Computed values

According to PBE+D3(BJ), 1T-tin disulfide (biaxial ε$_{∥}$ = -0.8%, (0001) plane) has an average volume per atom of 22.2 Å^3/atom.
At the r2SCAN meta-GGA level, vanadium [Im$\bar{3}$m] (biaxial ε$_{∥}$ = -0.75%, (110) plane) shows an average volume per atom of 13.2 Å^3/atom. In experiments on unstrained V (Im-3m), the volume is 13.85 Å³/atom (diffraction).